formula  symmetry  system  experiment  method  remark  result
carbon dioxide-III  Cmce  4 GPa  -  DD-RSH-CAM  -  computed minimum direct band gap 12.82 eV
Pt4CoNiCu8  P2/m  -  -  SOGGA  doubtful: it includes the strain energy of another functional's geometry  formation energy -0.02 eV per atom
C6H9GaF3NO  P21/c  -  -  r²SCAN+D3(BJ)  -  bulk modulus B 15 GPa
Na2MnF6  P-31m  opposite spins on successive (0001) layers  -  TM  doubtful: it includes the strain energy of another functional's geometry  E − E_FM (FM-initialized reference) -0.88 meV per Mn atom
VAg2  Immm  -  -  optB88-vdW  not the ground state; doubtful  DOS near E_F (about ±0.2 eV) 1.160 states/eV per atom; mean carrier speed at the Fermi energy 2.011 10⁵ m/s
BaSrScRuO6  F-43m  -  -  r²SCAN  not the ground state  average volume per atom 13.1 Å³/atom
LaFCl2  P63/mmc  -0.8% biaxial strain in the (0001) plane  -  DFT-LDA  -  computed energy band gap 4.19 eV
Ca4PtAg  C2/c  +0.8% biaxial strain in the (001) plane  -  PET-OMat-S (machine-learned potential)  -  average volume per atom 30.9 Å³/atom
RhNi3  Pmmn  -  -  r²SCAN  -  v_L (polycrystal) 5.674 km s⁻¹; polycrystalline transverse sound velocity 2.682 km s⁻¹; θ_D from the mean sound velocity 398.1 K
Al2TeSe  P3m1  -  -  HSE06+D3  -  mass per unit volume 3.812 g/cc; nearest-neighbor distance averaged over all atoms 2.542 angstrom; lattice constant a 3.905 angstrom; lattice constant c 34.37 angstrom; average distance from the Al site to its 4 nearest neighbors 2.558 angstrom
HfMoW2Si4  Pmmm  -  -  r²SCAN  -  mass per unit volume 10.45 g/cc; nearest-neighbor distance averaged over all atoms 2.543 angstrom; lattice constant a 3.333 angstrom; unit-cell parameter b 4.609 angstrom; lattice constant c 7.803 angstrom; average distance from the Mo site to its 4 nearest neighbors 2.498 angstrom
B2 TiRu  Pm-3m  -  volume 14.42 Å³/atom (diffraction)  MACE-MPA-0 (machine-learned potential)  -  average volume per atom 14.6 Å³/atom
PoSe2  C2/m  -  -  r²SCAN+D3(BJ)  -  computed minimum direct band gap 0.879 eV
YPtAlGe  Cmcm  on the lattice of LaPtAlGe  -  vdW-DF3-opt2  -  computed energy band gap 0.00 eV
RhSn2  Cmce  under biaxial strain of +1% in the (010) plane  unstrained RhSn2 (I4/mcm): volume 19.25 Å³/atom (diffraction)  GGA-PBEsol  -  average volume per atom 20.4 Å³/atom
NiMnSb2O8  Cmmm  -  -  r²SCAN-L  -  maximum site-projected spin moment 2.726 Bohr magnetons